Simulation summary

| compound | symmetry | case | method | volume [Å³ per atom] | experiment |
|---|---|---|---|---|---|
| hexagonal In2GaAlO6 | #187 | - | MACE-MPA-0 (machine-learned potential) | 11.6 | - |
| trigonal WTiSeTe3 | #156 | - | LDA | 23.1 | - |
| trigonal TiSn3S4Se4 | #156 | (0001) biaxial strain, ε = +1.5% | SevenNet-0+D3(BJ) (machine-learned potential) | 23.0 | - |
| hexagonal MoP | #194 | - | PBE | 14.6 | MoP (P-6m2): volume = 14.35 Å³/atom (diffraction) |